Calculated properties

We ran PBEsol on the point defect S_Sb in skutterudite iridium triantimonide (on 1 of 24 sublattice sites) and found that its calculated energy gap between occupied and unoccupied states is 0.000 eV.
We ran r²SCAN on CrMo₂N₆W₃ (R3) and found that its atomic volume is 10 Å3/atom.
We ran PBEsol+D3 on a (11-20)-oriented slab of BrKO₃ (t ≈ 12 Å, outermost O atoms replaced with Se) and found that its valence band maximum below the vacuum level is 5.7 eV.
When the point defect Inᵢ[0] in AlInN₂ (Pmn2₁) (supercell size: 32 atoms, reference: pure elements) is calculated with PBE, the formation enthalpy is 7.5 eV.
When the point defect Ge_Ga (site 3 of 4) in Ga₄SSe₃ (P3m1) (-2.4% (0001) epitaxial strain, dopant fraction 1/16) is calculated with PBE+D3(BJ) (remark: doubtful: the moment doesn't fit the electron count, so bands are partly filled on this k-mesh), the total spin moment ms of the cell is 0.555 μ_B and the largest local spin magnetic moment μ_spin is 0.065 μ_B.
When xenotime-type lutetium(III) phosphate is calculated with HSE06@PBE, the calculated smallest direct gap is 7.996 eV. In experiments on it, the optical gap is 8.6 eV (host exciton creation energy).
We ran PET-OMat-S (machine-learned potential) on Fe (Fm-3m) and found that its atomic volume is 10 Å3/atom. When it is measured, the volume is 11.58 Å³/atom (diffraction).
When Bi₂Hf₄KNaO₁₂ (Pmm2) is calculated with PBEsol (remark: doubtful: the cell and its end members may not have kept one structure), the KBiHf₂O₆–NaBiHf₂O₆ mixing energy (Amm2 endmembers as reference) is 0.302 meV/atom.
When V substituting for Ti in HfTiS4 (P3m1) (1 in 4) is calculated with SevenNet-l3i5+D3(BJ) (machine-learned potential), the energy of substitution is 1.8 eV.
When a 2D sheet of BaF₈PbSn₂ (C2/m) (1L) is calculated with LDA (remark: doubtful: it includes the strain energy of another functional's geometry), the E_form is -2.8 eV/atom.
We ran PBE on a (1 1 1)-oriented surface of cubic cadmium difluoride (d_slab = 19.0 Å) and found that its surface energy per unit area is 0.3 J m⁻².
We ran LDA on a (0 1 0)-oriented surface of Ge₂HfTi (Amm2) (d_slab = 7.6 Å) and found that its workfunction is 4.1 eV.